Computed values

Calculations on InGaAlP3 (space group No. 44) with PBE yield an a-axis lattice constant of 3.987 Å, a b lattice parameter of 3.993 Å and a cell length c of 17.02 Å. With LDA, we obtain for an atomically thin sheet of copper(I) chloride (space group No. 138) (3 layers thick) an electron affinity of 3.9 eV. With PBEsol, we obtain for Hf2Ta3NbC6 (space group No. 10) a density of electronic states g(E) within roughly 0.4 eV on either side of the Fermi level of 0.295 states/eV per atom. Calculations on a (11-20) slab of HgGaAlO4 (space group No. 160) (film 7.8 angstroms in thickness) with PBEsol yield a specific surface energy of 0.4 J/m^2. Calculations on wurtzite zinc telluride with PBE (remark: doubtful: it includes the strain energy of another functional's geometry) yield a formation energy of -0.6 eV atom⁻¹. Experiment gives ZnTe (F-43m) a formation enthalpy of -119.2 kJ/mol (experimental value from handbooks). Calculations on Ag substituting for Mg (site 1 of 4) in Mg7ZnS8 (space group Cmmm) (1 in 21) with r²SCAN yield a substitution energy E_sub of 4.1 eV. With LDA, we obtain for the (11-20) surface of MnHgSeTe (space group P3m1) (6.6 Å film) (remark: not the ground state) a VBM depth below vacuum of 4.9 eV. With LDA, we obtain for CaZn2Cu3 (space group No. 65) a density of electronic states g(E) within roughly 0.4 eV on either side of the Fermi level of 0.433 states/eV per atom. With PBE, we obtain for Si2CSn (space group No. 122) a theoretical energy gap of 0.0 eV. With PBE+D3(BJ), we obtain for Mo2ReS5Se (space group Cm) a volume per atom of 17 Å^3/atom. With PBE, we obtain for HZO (space group No. 14) an a-axis lattice constant of 5.859 Å, a b lattice parameter of 4.880 Å, a cell length c of 5.858 Å, a density ρ of 7.172 g/cm³, a mean nearest-neighbour distance of 2.098 Å and a β angle of the conventional unit cell of 112.7 deg. With PBEsol, we obtain for Y2ScAlO6 (space group No. 148) a formation energy of -3.5 eV atom⁻¹.